DFT results

tetragonal Cs3NiF7 (P4/mbm)
functional: r2SCAN+U
volume: 19.3 Å³ per atom
expt.: volume = 19.42 Å³/atom (diffraction)